Simulation summary

compound, symmetry, system, method, calculated band gap Eg [eV], experimental value
NbTaLi2O6, "P4mm, tetragonal", -, PBE0@PBE, 4.43, -
RuAgO3, Fd-3m, +1% uniaxial strain along [111], DFT-LDA, 0.00, -
MgKAs, "P4/nmm, tetragonal", "+3% biaxial strain parallel to (100), zero out-of-plane strain", PW91, 0.87, -
iron monosulfide (FeS), "P-62c, hexagonal", -, r2SCAN+rVV10, 0.00, FeS (phase not stated): band gap 0.1 eV
WSTe, "R3m, rhombohedral", -, rev-vdW-DF2, 0.65, -
AsTaO4, Cmmm, at 3 GPa, HSE06@PBE, 1.68, -
WMoN2, P3m1, -, r2SCAN+D3(BJ)-ATM, 0.00, -
CuMg3O4, "Pm-3m, cubic", -, optB88-vdW, 0.00, -
2H-copper aluminum dioxide, "P63/mmc, hexagonal", +1.2% (0001) biaxial strain, PBEsol+D3, 1.98, -
Pd3Hf, "R-3m, rhombohedral", -, DFT (PBEsol), 0.00, -
InPO4, Pnma, -2.4% uniaxial strain along [010], PBE0@PBE, 5.71, "unstrained InPO4 (orthorhombic, Cmcm): band gap 4.5 eV"
In2Ga2SSe3, -, "sheet, +1.2% biaxial strain in its plane", r2SCAN meta-GGA, 1.84, -
Mg3Si2GeAs6, "P31m, trigonal", -, HSE06 hybrid DFT, 0.00, -
Zn3S2Se, "P3m1, trigonal", -4.5% (0001) biaxial strain, HSE06 hybrid DFT, 2.56, -
GeSnS2Se2, -, sheet, HSE06 hybrid DFT, 1.15, -
Sn3WSTe7, "Pm, monoclinic", using the WMo3STe7 cell parameters, DFT-LDA, 0.00, -
Mg2SnSiN4, I-4, at 4 GPa, r2SCAN meta-GGA, 2.78, -
Al3B5Sb8, P3m1, -, PBE+D3, 0.00, -
SnSSe, "C2/m, monoclinic", "ε_[010] = -1%, uniaxial", GW (G₀W₀@PBEsol), 1.19, "SnSSe (alloy, P-3m1): band gap 1.59 eV (nanostructure, diffuse reflectance)"
GeSiCSn, "P3m1, trigonal", P = 12 GPa, DFT (PBEsol), 0.00, -
MoNbCN, "P3m1, trigonal", "ε_[1-100] = +3%, uniaxial", DFT-LDA, 0.00, -
cubic perovskite potassium trifluoromanganate, "Pm-3m, cubic", -, DFT (PBE), 2.62, -
NbMo2Al6, C222, -, rSCAN, 0.00, -
MgZnTe2, P3m1, -, HSE06 hybrid DFT, 2.15, -